DFT results

Q: What does PBE give for BiNa₂SbO₆ (R3) (biaxial ε_∥ = -0.5%, (0001) plane)?
A: The E(ε) − E(0) is 0.624 meV/atom and the mean in-plane stress (negative in compression) is -1.166 GPa.

Task: estimate the PBE result for a 2D form of BiSbSTe₂ (strained -0.5% along both in-plane axes).
Answer: EA 4.35 eV

Q: What does SevenNet-l3i5 (machine-learned potential) give for HfTiMo2Si8 (Pm) (+1.6% biaxial strain in the (100) plane)?
A: The E(ε) − E(0) is 3.124 meV/atom and the mean in-plane stress (negative in compression) is 2.099 GPa.

Task: estimate the PBE result for Ga₂AgZr₆ (P-62m) (at the lattice parameters of Zr₆CoGa₂).
Answer: density of states within about 0.2 eV of the Fermi energy 1.012 states/eV per atom

Q: What does PET-MAD-S 1.6 (machine-learned potential) give for potassium lutetium sulfide (R-3m)?
A: The average volume per atom is 24.5 Å3/atom.
In the lab, KLuS2 (R-3m) shows a volume of 24.61 Å³/atom (301 K, diffraction).

Task: estimate the HSE06 result for BiSbTe3 (R3m) (-2.25% biaxial strain in the (0001) plane).
Answer: calculated lowest direct bandgap 0.433 eV

Q: What does optB88-vdW give for Sn₂CuAu (P-3m1) (uniaxial strain ∥ [0001]: +3%, transverse dimensions constant)?
A: The density of states within about 0.2 eV of the Fermi energy is 0.355 states/eV per atom, the ⟨v_F⟩ is 10.87 10⁵ m/s and the σ (uniaxial, tension positive) is 3.488 GPa.

Task: estimate the LDA result for Hg₃Sn₂Se₄Te (I4mm).
Answer: formation enthalpy -0.24 eV per atom

Task: estimate the PBE result for Fe₄HfSc (F-43m) (biaxial ε_∥ = +3%, (110) plane).
Answer: density of states within about 0.2 eV of the Fermi energy 0.629 states/eV per atom, spin polarization near the Fermi level 10.19 % and maximum atom-resolved spin moment 1.843 Bohr magnetons

Q: What does PBE+D3 give for LiBaH3 (Pm-3m)?
A: The incompressibility is 39 GPa.

Q: What does vdW-DF-cx give for a sheet of NbWMo2S5Se3?
A: The density of states within about 0.2 eV of the Fermi energy is 0.348 states/eV per atom.

Task: estimate the PBE result for Mg₃STe₂ (I-4m2) (remark: doubtful).
Answer: directional harmonic mean hole mass ⟨1/m_h*⟩⁻¹ 0.469 m₀

Q: What does PBEsol give for WMoO6 (Imma) (+3% biaxial strain in the (001) plane)?
A: The average volume per atom is 14.5 Å3/atom.

Q: What does SevenNet-l3i5 (machine-learned potential) give for Ni₂PtCoSi₄ (Pm) (biaxial ε_∥ = +1%, (001) plane)?
A: The average volume per atom is 12.9 Å3/atom.

Task: estimate the PBE result for lanthanum lutetium oxide (P3m1) ([0001] axis strained uniaxially by -1.6%).
Answer: lattice constant a 3.778 Å, unit-cell edge length c 5.900 Å, mass per unit volume 8.239 g/cm^3, largest O–ligand distance in the first coordination shell 3.103 Å and mean lateral strain ε_lat 0.372 %

Q: What does SevenNet-l3i5+D3(BJ) (machine-learned potential) give for Lu₂La₂N₃F₃ (Pm)?
A: The formation enthalpy is -2.64 eV per atom.

Task: estimate the r2SCAN result for SnHfSr₂O₆ (I4/m).
Answer: average volume per atom 13.5 Å3/atom

Task: estimate the LAK result for SrPbO3 (I4/mcm).
Answer: m_e* 0.23 m₀

Q: What does HSEsol give for AlBN₂ (P-6m2)?
A: The calculated lowest direct bandgap is 3.796 eV.

Q: What does PBE give for CsCl-type cesium iodide?
A: The average volume per atom is 50.8 Å3/atom.
Measurements on CsI (Pm-3m) find a volume of 47.62 Å³/atom (diffraction).

Q: What does EAM (force field) give for AuPd (R-3m) ([1-100] axis strained uniaxially by +1.2%)?
A: The average volume per atom is 15.9 Å3/atom.

Task: estimate the HSE06@PBE result for ZrSi₃O₈ (P-4m2) (biaxial ε_∥ = +3%, (001) plane).
Answer: calculated lowest direct bandgap 6.482 eV

Q: What does LDA give for HfSn2GeO8 (Cmm2)?
A: The directional harmonic mean hole mass ⟨1/m_h*⟩⁻¹ is 1.536 m₀.

Task: estimate the PET-OMAD-S (machine-learned potential) result for Sn₅ZrN₈ (F-43m).
Answer: formation enthalpy -0.21 eV per atom